DFT results

r²SCAN predicts that TaNbSi2C4 (P3m1) (remark: without LO-TO splitting) has a highest-frequency Γ mode without LO–TO splitting of 733 1/cm. HSE gives TiCu3 (Fm-3m) (remark: without LO-TO splitting) a highest-frequency Γ mode without LO–TO splitting of 267 1/cm. HSE06+D3 predicts that PbCl4 (I-42m) (at p = 1.5 GPa) (remark: without LO-TO splitting) has a highest-frequency Γ mode without LO–TO splitting of 347 1/cm. GGA-PBEsol gives YCuMnGe2 (I-4m2) ([110] axis strained uniaxially by -0.75%) (remark: without LO-TO splitting) a highest-frequency Γ mode without LO–TO splitting of 271 1/cm. PBEsol+D3(BJ) gives w-BN (applied [11-20]–[1-100] shear of +2.25%) (remark: without LO-TO splitting) a highest-frequency Γ mode without LO–TO splitting of 1127 1/cm. Experimentally, unstrained BN (hexagonal, AA' stacking, P63/mmc) has a highest zone-centre phonon of 1367 cm⁻¹ (infrared spectroscopy). PET-MAD-S 1.6 (machine-learned potential) predicts that L12 TiAl3 (Pm-3m) (applied [110]–[001] shear of +1.5%) (remark: without LO-TO splitting) has a highest-frequency Γ mode without LO–TO splitting of 366 1/cm. PET-OMAD-S+D3(BJ) (machine-learned potential) predicts that BaCa3MgTe5 (Cm) (remark: without LO-TO splitting) has a highest-frequency Γ mode without LO–TO splitting of 221 1/cm. HSE gives BaAgSeF (P4/nmm) ([100] axis strained uniaxially by +1%) (remark: without LO-TO splitting) a highest-frequency Γ mode without LO–TO splitting of 260 1/cm. PET-OMat-S (machine-learned potential) gives InGa3N3As (Cm) ((010)-plane biaxial strain: +2%) (remark: without LO-TO splitting) a highest-frequency Γ mode without LO–TO splitting of 551 1/cm. GGA-PBEsol predicts that Li2O (Pnma) (+2.4% biaxial strain in the (001) plane) (remark: without LO-TO splitting) has a highest-frequency Γ mode without LO–TO splitting of 654 1/cm. Experiment gives unstrained Li2O (antifluorite, Fm-3m) a highest zone-centre phonon of 520 cm⁻¹ (powder, Raman spectroscopy). r²SCAN gives Sc2S2Te (Immm) ((100)-plane biaxial strain: +3%) (remark: without LO-TO splitting) a highest-frequency Γ mode without LO–TO splitting of 290 1/cm. GGA-PBEsol predicts that CaZn2P2 (P-3m1) (remark: without LO-TO splitting) has a highest-frequency Γ mode without LO–TO splitting of 298 1/cm. r2SCAN+D3(BJ)-ATM predicts that InAlWO6 (P-31c) (+1% biaxial strain in the (0001) plane) (remark: without LO-TO splitting) has a highest-frequency Γ mode without LO–TO splitting of 822 1/cm. GGA-PBEsol gives Ca4Cd2SbAsBi2 (Cm) (keeping the Ca4Zn2SbAsBi2 lattice) (remark: without LO-TO splitting) a highest-frequency Γ mode without LO–TO splitting of 247 1/cm. PET-OMAD-S (machine-learned potential) gives Ga4NAs3 (Amm2) (remark: without LO-TO splitting) a highest-frequency Γ mode without LO–TO splitting of 474 1/cm. r²SCAN gives Ti8PbGe3 (Imm2) (at p = 5 GPa) (remark: without LO-TO splitting) a highest-frequency Γ mode without LO–TO splitting of 327 1/cm.